DFT results

LaPTe (Pnma, orthorhombic)
functional: hybrid DFT (HSE06)
calculated E_gap with SO coupling: 0.00 eV

ZnCaAs (C2/m, monoclinic)
functional: r2SCAN shifted to the HSE06 gap
calculated absorption onset energy minus bandgap: 0.85 eV
direct absorption onset at α = 10 μm⁻¹: 1.77 eV
α_dir(589 nm): 26 per μm
photovoltaic efficiency limit of a 0.5 μm film from direct optical transitions: 2.0 %

MnNb2Ti3 (P2_1/m, monoclinic)
functional: DFT (r2SCAN)
DOS at the Fermi level: 1.08 per eV per atom

PaLi2I8 (C2/m, monoclinic)
functional: r2SCAN+rVV10
per-atom electron population of the occupied Pa(6d) states: 2.8
per-atom electron population of the occupied Pa(5f) states: 1.7
Pa 5f-band center vs. E_F (occupied states): -2.29 eV
per-atom electron population of the occupied I(5p) states: 5.2
I 5p-band center vs. E_F (occupied states): -2.66 eV

Os4PuP12 (Im-3, cubic)
functional: DFT (r2SCAN)
abs(m_spin) on Pu (SOC): 4.52 Bohr magnetons
net spin moment μ_S from a spin-orbit calculation: 4.16 μB per formula unit

Ir3Sr5O12 (P-62m, hexagonal)
functional: DFT (r2SCAN)
average spin moment m_s per Ir site including the moments it induces: 1.63 Bohr magnetons

Ba8P5I (I-4)
functional: r2SCAN+rVV10
energy spacing of the two uppermost valence bands: 0.01 eV

MnMgGe2O6 (C2/c, monoclinic)
functional: r2SCAN+U
m_e* at 3° from the ab-plane normal: 0.35 mₑ
electron effective mass at 3° from the a axis: 0.38 mₑ
electron mass parallel to the b-axis: 0.40 mₑ

CaIr3Ge7 (R-3c)
functional: DFT (r2SCAN)
average Ca Bader charge: 1.43 e
average Ir Bader charge: -1.02 e
average Ge Bader charge: 0.23 e

Th2N2Po (I4/mmm, tetragonal)
functional: DFT (r2SCAN)
in-plane (ab) electron effective mass: 0.74 mₑ
conduction-band effective mass along c: 3.1 mₑ

CuS2F (C222_1, orthorhombic)
functional: r2SCAN+rVV10
L*: 77
a* coordinate in CIELAB color space: -3
b*: 2
CIELAB chroma: 4

InFe2Zr2 (Cmmm, orthorhombic)
functional: DFT (r2SCAN)
formation enthalpy: -0.17 eV/atom

kagome potassium vanadium antimonide
functional: r2SCAN+rVV10
volume magnetization μ_0M: 0.023 T
Fermi-level spin polarization: 32 %

IrFeSrO6 (P312, trigonal)
functional: r2SCAN+U
per-atom electron population of the occupied Fe(3d) states: 5.6
iron 3d band centre (filled states only, valence band top at zero): -5.83 eV
per-atom electron population of the occupied Ir(5d) states: 6.0
iridium 5d band centre (filled states only, valence band top at zero): -5.00 eV
per-atom electron population of the occupied O(2p) states: 4.9
oxygen 2p band centre (filled states only, valence band top at zero): -3.06 eV

Tb2PrRb3Se6 (C2/m, monoclinic)
functional: hybrid DFT (HSE06)
remark: 4f levels left out
calculated smallest direct gap: 3.13 eV

Ga4Sc3Ca (P4/mmm, tetragonal)
functional: DFT (r2SCAN)
R at λ = 450 nm: 60 %
R at λ = 550 nm: 57 %
R at λ = 633 nm: 55 %
R at λ = 650 nm: 55 %

ZrCuNaSeS2 (Cmcm, orthorhombic)
functional: hybrid DFT (HSE06)
calculated smallest direct gap: 1.10 eV
calculated E_gap with SO coupling: 1.10 eV

FeZn4Cu10Ge5S20 (C2, monoclinic)
functional: DFT (r2SCAN)
cell volume per atom: 18.5 A^3/atom

RuCaO4 (Pbcn, orthorhombic)
functional: hybrid DFT (HSE06)
calculated smallest direct gap: 2.16 eV

NiV2O6·4H2O (C2/c, monoclinic)
functional: r2SCAN+U shifted to the HSE06 gap
long-wavelength limit of the optical refractive index n_∞: 1.86
optical dielectric constant: 3.45
refractive index at a wavelength of 589 nm: 1.91
birefringence in the long-wavelength limit: 0.098
Δn at 589 nm: 0.106
Abbe number: 21

Ag5GaSn (C2/c)
functional: DFT (r2SCAN)
silver 4d density of states at the Fermi energy per eV per silver atom: 0.052
gallium 4s density of states at the Fermi energy per eV per gallium atom: 0.10
gallium 4p density of states at the Fermi energy per eV per gallium atom: 0.46
tin 5s density of states at the Fermi energy per eV per tin atom: 0.066
tin 5p density of states at the Fermi energy per eV per tin atom: 0.56

Nb2Zn3Al (R-3m)
functional: DFT (r2SCAN)
elastic modulus c11: 302 GPa
elastic modulus c12: 91.2 GPa
elastic modulus c13: 85.9 GPa
elastic modulus c33: 274 GPa
elastic modulus c44: 114 GPa
elastic modulus c14: -2.8 GPa

AgLaGeTe3 (P2_1/m, monoclinic)
functional: r2SCAN+rVV10
cell volume per atom: 29.3 A^3/atom

NiCe2B10 (Pbam, orthorhombic)
functional: DFT (r2SCAN)
cell volume per atom: 10.0 A^3/atom
experimental value: volume = 10.28 Å³/atom (diffraction)